revPBE predicts that a (0001) film of VSi2 (vanadium disilicide) (thickness of about 8 Å, with substitution of the outermost V by Ta) has a work function Φ of 3.72 eV.
r²SCAN predicts that Ga substituting for Ge in α-cristobalite germanium dioxide (x_Ga = 12.5%) has a total magnetic moment per cell of 1 μ_B and a largest on-site spin moment of 0.134 μ_B.
PBEsol gives LuNi2B2C (lutetium nickel borocarbide) in I4/mmm, tetragonal a near-Fermi-level density of states (DOS, window half-width ≈ 0.2 eV) of 0.488 states/eV per atom.
PBEsol predicts that S substituting for As (4-fold site) in Zn4ZrSb2As2 in P4/mmm (25% S) has a near-Fermi-level density of states (DOS, window half-width ≈ 0.4 eV) of 0.332 states/eV per atom.
LDA predicts that a sheet of SrHfTe6 in Amm2, orthorhombic (1-layer-thick film) (remark: doubtful: it includes the strain energy of another functional's geometry) has an E_f of -0.61 eV atom⁻¹.
SCAN gives a sheet of BiSb3Se4Te2 in Pm, monoclinic (1-layer-thick film) an electron effective mass of 0.11 m_e.
r²SCAN+D3(BJ) gives β-silicon nitride a cell volume per atom of 10.3 Å³ per atom. Experiment gives it a volume of 10.40 Å³/atom (295 K, diffraction).
optB88-vdW gives the (001) face of ZnSb2 in Pa-3, cubic (d_slab = 6.6 Å) a work function Φ of 4.80 eV.
PBE+D3(BJ) gives Sb substituting for S in demicheleite-(Cl) (bismuth sulfochloride) (substituted fraction x = 1/8) a total magnetic moment per cell of 0.999 μ_B and a largest on-site spin moment of 0.166 μ_B.
r²SCAN predicts that Hf substituting for Nb in ordered Ta0.5Nb0.5Al3 in Cmmm, orthorhombic (-0.75% biaxial strain in the (010) plane ({001} in the parent tetragonal cell), 1/4 doping) has a near-Fermi-level density of states (DOS, window half-width ≈ 0.4 eV) of 0.174 states/eV per atom.
r²SCAN predicts that the (0001) face of RuIr in P-3m1, trigonal (d_slab = 8.6 Å) has a work function Φ of 5.45 eV.
PBE predicts that ZrHf5N6 in C2/m, monoclinic has an a-axis lattice constant of 16.71 Å, a lattice parameter b of 3.211 Å, a unit cell dimension c of 5.568 Å, a calculated density of 12.59 g/cm^3, an average nearest-neighbor distance of 2.257 Å and a conventional-cell β of 109.4 deg.
PET-OMAD-S (machine-learned potential) gives Ca substituting for Sc in Sc2AlN3 in Immm (1 in 10) a substitution energy E_sub of 3.25 eV.
PBEsol gives Si substituting for As in LaRhAs in I41md (25% Si) a near-Fermi-level density of states (DOS, window half-width ≈ 0.4 eV) of 0.585 states/eV per atom.
PW91 gives the (110) face of dreyerite (bismuth vanadate) (d_slab = 10.3 Å) an electron affinity (EA) of 5.24 eV.
SevenNet-l3i5 (machine-learned potential) gives rutile (titanium dioxide) an E_f of -3.02 eV atom⁻¹. In experiments on it, the formation enthalpy is -945 kJ/mol (rutile, 298.15 K).
PBEsol gives beta-tin Si in I41/amd a cell volume per atom of 15.0 Å³ per atom. Measurements on Si (Fd-3m) find a volume of 20.02 Å³/atom (diffraction).
PET-OMat-S (machine-learned potential) gives GeSb2Se4 in R3m, rhombohedral (remark: doubtful: it includes the strain energy of another functional's geometry) an E_f of -0.23 eV atom⁻¹.
PBEsol gives a neutral Li interstitial in Ga3AlO6 in Cm (30-atom cell) a largest displacement magnitude among host-lattice atoms of 0.262 Å.
PBEsol gives the (010) face of ScCu3In2O6 in C2/m, monoclinic (d_slab = 14.8 Å) a surface energy σ of 0.96 J/m^2.
rev-vdW-DF2 predicts that a sheet of CdCl2-type NiCl2 in R-3m (2 layers) has an E_vac − E_VBM of 6.64 eV.
PET-OMat-S (machine-learned potential) predicts that the (11-20) face of ordered In0.5Ga0.5P in P3m1, trigonal (d_slab = 4.0 Å) has a surface energy σ of 0.45 J/m^2.
rev-vdW-DF2 predicts that a sheet of WSeTe in P-3m1, trigonal (N = 3 layers) has an average nearest-neighbor distance of 2.616 Å, a thickness between the outermost atoms of 17.15 Å and a mean interlayer distance of 6.821 Å.
RPBE gives the (010) surface of LiSbSe2 in Cm (11.4 Å film) a calculated direct gap Eg,dir of 0.647 eV.
PBE gives Cd substituting for La in LaFeO3 in R-3c (25% Cd) a near-Fermi-level density of states (DOS, window half-width ≈ 0.4 eV) of 0.449 states/eV per atom, a spin polarisation near the Fermi level of -54.69 %, a total magnetic moment per cell of 12.85 μ_B and a largest on-site spin moment of 2.873 μ_B.
r²SCAN predicts that Zr2Mo2C3Si in P63mc, hexagonal has an a-axis lattice constant of 3.205 Å and a unit cell dimension c of 23.15 Å.
MS2 predicts that a sheet of β-GaSe in P63/mmc (1 layer) has an E_vac − E_VBM of 6.07 eV. Experimentally, GaSe (P-6m2) has an ionisation energy of 5.4 eV (ultraviolet photoemission in ultrahigh vacuum).
MACE-MPA-0 (machine-learned potential) gives the (10-11) face of Co2Ni2Cu in R-3m, rhombohedral (d_slab = 8.5 Å) a surface energy σ of 2.44 J/m^2.
PBEsol predicts that a (111) film of NiSi2 (about 9 Å thick) has a work function Φ of 4.55 eV.
HSE06@PBE gives the (110) face of ordered CsBr0.5I0.5 in P4/mmm, tetragonal (d_slab = 6.2 Å) an E_vac − E_VBM of 5.88 eV.
MACE-MPA-0 (machine-learned potential) predicts that HgMg2Se3 in Imm2, orthorhombic has a cell volume per atom of 28.4 Å³ per atom.
HSE06 predicts that ordered HgTe0.5Se0.5 in P-4m2, tetragonal (remark: doubtful: it includes the strain energy of another functional's geometry) has an excess enthalpy over a mechanical mixture of F-43m HgTe and F-43m HgSe of 9.933 meV per atom.